the NbVO5(0 1 0) surface [Cm, #8] (9.2 Å thin film) was studied in HSE06, where its ionization potential (IP) equals 7.77 eV.

A 2D sheet of HfSSe [P2/m, #10] (2-layer) was studied in LDA, where its ionization potential (IP) equals 5.97 eV.

Experiment gives AlAs (F-43m) an ionisation energy of 6 eV. Within HSE06, the WZ AlAs(10-10) surface (13.8 Å thin film) is found to have an ionization potential (IP) of 5.77 eV.

the GaBAs2(11-20) surface [R3m, #160] (14.9 Å thin film) was studied in PBE, where its ionization potential (IP) equals 4.55 eV.

Within HSEsol, a 2D sheet of ordered Cd0.5Hg0.5Cl2 [C2/m, #12] (1 ML) is found to have an ionization potential (IP) of 8.63 eV.

Within vdW-DF-cx, the InScAl2O6(0 0 1) surface [P2_1/c, #14] (7.7 Å thin film) is found to have an ionization potential (IP) of 6.01 eV.

the ZnGeN2(11-20) surface [R3m, #160] (8.1 Å thin film) was studied in r²SCAN, where its ionization potential (IP) equals 5.55 eV.

The (10-11) surface of Li2SnN2 [P-3m1] (10.0 Å film) was studied in PBE+D3(BJ), where its ionization potential (IP) equals 3.13 eV.

Within LDA, the ordered Ga0.75Al0.25P0.5As0.5(11-20) surface [R3m, #160] (7.9 Å thin film) is found to have an ionization potential (IP) of 5.34 eV.

In experiments on CdTe (F-43m), the ionisation energy is 5.72 eV. The (11-20) surface of wurtzite CdTe [P63mc] (9.2 Å film) was studied in PBE+D3(BJ), where its ionization potential (IP) equals 5.37 eV.

Within PBEsol, the (11-20) surface of AuAlTe2 [P3m1] (4.4 Å film) is found to have an ionization potential (IP) of 5.49 eV.

The (100) surface of InGa2P3 [I-4m2] (5.9 Å film) was studied in PBEsol, where its ionization potential (IP) equals 5.19 eV.

The (11-20) surface of delafossite CuInO2 [R-3m] (6.7 Å film) was studied in PBE, where its ionization potential (IP) equals 4.77 eV.

A sheet of Sn2AsPCl2 [Pm] (1 layer) was studied in PBEsol+D3(BJ) (remark: doubtful), where its ionization potential (IP) equals 5.67 eV.

Within HSE06@PBE, the c-BN(1 1 0) surface (12.8 Å thin film) is found to have an ionization potential (IP) of 7.59 eV.

Within r²SCAN, a sheet of WSeTe (remark: doubtful) is found to have an ionization potential (IP) of 5.50 eV.

Within LDA, a 2D sheet of SnSi3H (chlorine replacing the outermost hydrogen) is found to have an ionization potential (IP) of 5.98 eV.

Within vdW-DF2, the Cs2SiF6(1 1 0) surface [Fm-3m, #225] (6.3 Å thin film) is found to have an ionization potential (IP) of 8.02 eV.

The (001) surface of MgSiO3 [C2/m] (11.0 Å film) was studied in PBEsol, where its ionization potential (IP) equals 6.13 eV.

The (11-20) surface of GaAlNP [P3m1] (3.5 Å film) was studied in RPBE, where its ionization potential (IP) equals 5.48 eV.

the Zn2CdHg3Te6(0 1 0) surface [Cm, #8] (6.7 Å thin film) was studied in r²SCAN, where its ionization potential (IP) equals 5.61 eV.

Within HSE06@PBE, the InGaS3(10-10) surface [R32, #155] (7.4 Å thin film) is found to have an ionization potential (IP) of 7.01 eV.

Within PBEsol, a neutral Te vacancy in a sheet of WTe2 (36-atom cell) (remark: doubtful) is found to have an ionization potential (IP) of 4.82 eV.

Within HSE06@PBE, the CsKO(1 1 0) surface [F-43m, #216] (4.7 Å thin film) is found to have an ionization potential (IP) of 3.39 eV.

Within LDA, a 2D sheet of SnZnS2 [R3m, #160] (4-layer) (remark: doubtful) is found to have an ionization potential (IP) of 4.83 eV.

the ordered Cd0.2Hg0.8S(11-20) surface [R3m, #160] (4.1 Å thin film) was studied in PBEsol, where its ionization potential (IP) equals 5.58 eV.

When WS2 (R3m) is measured, the ionisation energy is 5.74 eV (film, 1 layer). Within PBEsol, a 2D sheet of tungstenite (WS2) [P6_3/mmc, #194] (5-layer) is found to have an ionization potential (IP) of 5.21 eV.

Within LDA, the ordered K0.8Na0.2Cl(0 1 0) surface [Immm, #71] (12.3 Å thin film) is found to have an ionization potential (IP) of 6.24 eV.

Within PBE, a neutral S-on-Pt antisite in a sheet of HfZrPtS6 (36-atom cell) (remark: doubtful) is found to have an ionization potential (IP) of 6.37 eV.

A 2D sheet of ordered Cd0.5Mg0.5Cl2 [C2/m, #12] (5-layer) was studied in r2SCAN+D3(BJ)-ATM, where its ionization potential (IP) equals 8.22 eV.

the AgGaO2(11-20) surface [P3m1, #156] (9.3 Å thin film) was studied in PBE (remark: doubtful: the cells may differ in a second way, such as a distortion that only some of them made, so their differences needn't come from the stated change), where its ionization potential (IP) equals 6.10 eV.

Within HSE06@PBE, a sheet of ZrTe5 (remark: doubtful: the k-points may have missed a band edge, or a crossing of bands) is found to have an ionization potential (IP) of 4.43 eV.